Ba2Bi2O2Te3 in #12 | HSE06 | highest Gamma-point phonon wavenumber of the calculated cell: 520.7 cm^-1
Zr3GeO8 in #121, -2% equibiaxial strain in (110) | HSE06 | calculated minimum vertical band gap: 5.725 eV
ordered Sr0.5Ca0.5Te in #123 | DD-RSH-CAM | calculated energy gap: 2.70 eV
Sb2S2Se in R-3m | r2SCAN+rVV10 | CBM effective mass: 0.20 mₑ
ordered Ga0.25In0.75As in #164 | HSE12s | calculated energy gap: 0.00 eV [expt.: Ga0.25In0.75As (alloy, F-43m): band gap 0.57 eV (13 K, photoluminescence)]
ordered HfTa0.5Nb1.5N3 in #155 | r2SCAN+SOC | enthalpy of formation: -1.45 eV atom⁻¹
Nb2Pd in #129 | PBEsol | volume per atom: 16.6 Å³ per atom
CoPdAs in #216, using the RuPdAs cell parameters | PBEsol+SOC | magnetic moment per atom: 0.05 Bohr magnetons per atom
Ni2CuIn in P4/mmm | BLYP | volume per atom: 14.2 Å³ per atom
NbMo3 in #123 | PBEsol | mean density of states in a window of roughly ±0.4 eV centred on EF: 0.543 states/eV per atom | highest Gamma-point phonon wavenumber of the calculated cell: 276.4 cm^-1
BaSrCu2Zn2 in P-3m1 | PET-OMAD-S (machine-learned potential) | volume per atom: 24.1 Å³ per atom
CsRb2BiF6 in R3 | r²SCAN | unit cell dimension a: 6.947 Å | lattice parameter c: 16.75 Å | crystal density: 4.461 g/cc | average distance from each atom to its closest neighbor: 2.431 Å | min. F–1NN distance: 2.204 Å | d_max from F to its first coordination shell: 2.335 Å
GaNbO4 in I-4, -1% uniaxial strain along [110] | HSE06 | volume per atom: 24.8 Å³ per atom [expt.: unstrained GaNbO4 (C2): volume 12.59 Å³/atom (diffraction)]
TaGeSb in #129 | vdW-DF-cx | volume per atom: 18.9 Å³ per atom
Ag2ZnSiO4 in #82 | PBEsol | lowest optical phonon frequency at Γ (imaginary shown as negative): 29.41 cm^-1
LuSc3N4 in #215 | MN15 | calculated minimum vertical band gap: 4.907 eV